Calculated properties

Y2ScN3 (space group No. 164) by PET-MAD-S 1.6 (machine-learned potential) → V/N 13.6 Å3/atom
Ti12FeCo3 (space group C2/m) by DFT-PBEsol → V/N 14.3 Å3/atom
SrMg6In2 (space group No. 123) by MS-B86bl → V/N 26.6 Å3/atom
HfZrTiSnS8 (space group P2/m) by r2SCAN+D3(BJ) → V/N 21.8 Å3/atom
CsHSe (space group R3m) by DFT-r2SCAN → V/N 34.2 Å3/atom
V2Mo2Si7Ge (space group No. 8) by DFT-PBEsol → V/N 13.1 Å3/atom
CoSn (space group No. 221) by DFT-PBEsol → V/N 14.9 Å3/atom
Ca2Al3 (space group No. 43) by DFT-PBEsol → V/N 23.8 Å3/atom
Cd4La3GdPd8 (space group No. 166) by MACE-MPA-0 (machine-learned potential) → V/N 22.3 Å3/atom
cobalt phosphoselenide (space group No. 14) by DFT-r2SCAN → V/N 14.9 Å3/atom
Y3C (space group R-3m) by DFT-r2SCAN → V/N 25.8 Å3/atom
C40 vanadium disilicide by DFT-PBEsol → V/N 12.4 Å3/atom; vs experiment: volume = 12.82 Å³/atom (diffraction)
Ga4Al2P4SbAs (space group Cmmm) by r2SCAN-L → V/N 18.2 Å3/atom
Nb2AlW12 (space group I4/m) by DFT-HSE06 → V/N 16.0 Å3/atom
Pd2NiF8 (space group No. 12) by MACE-MPA-0 (machine-learned potential) (remark: not the ground state) → V/N 13.1 Å3/atom
Mn2As2Se5S3 (space group No. 1) by rev-vdW-DF2 → V/N 20.8 Å3/atom